Calculated properties

NiPO3, sheet, on the lattice of TiPO3 by WC => maximum atom-resolved spin moment 1.546 μB
monoclinic BiNi<sub>7</sub>O<sub>12</sub> (space group Cm) by r2SCAN => maximum atom-resolved spin moment 1.100 μB
monoclinic Ti<sub>3</sub>VO<sub>8</sub> (space group C2/m), +3% axial strain along [010] at fixed cross-section by PBEsol => maximum atom-resolved spin moment 0.722 μB, elastic strain energy 12.71 meV/atom, uniaxial normal stress (compression negative) 13.16 GPa
rhodochrosite (manganous carbonate), spin-polarized, FM by PBEsol+U => maximum atom-resolved spin moment 4.675 μB; vs experiment: MnCO3 (calcite, R-3c): ordered moment = 5 μB (for Mn)
NiCO3 (space group R-3c), -1% uniaxial strain along [11-20] by PBEsol => maximum atom-resolved spin moment 1.506 μB, elastic strain energy 0.703 meV/atom, uniaxial normal stress (compression negative) -2.384 GPa; vs experiment: NiCO3 (R-3c): ordered moment = 1.9 μB (for Ni, at 4.5 K, by neutron diffraction, on a powder)
monoclinic HfNbV<sub>2</sub>O<sub>8</sub> (space group C2/m), magnetic moments reversed on every other (110) plane by MS2 => maximum atom-resolved spin moment 1.616 μB
rhombohedral SrV<sub>2</sub>Sb<sub>2</sub>O<sub>7</sub> (space group R32) by r2SCAN => maximum atom-resolved spin moment 1.740 μB
trigonal CrMoCN (space group P3m1), -2% biaxial strain parallel to (0001) by HSE06 => maximum atom-resolved spin moment 1.457 μB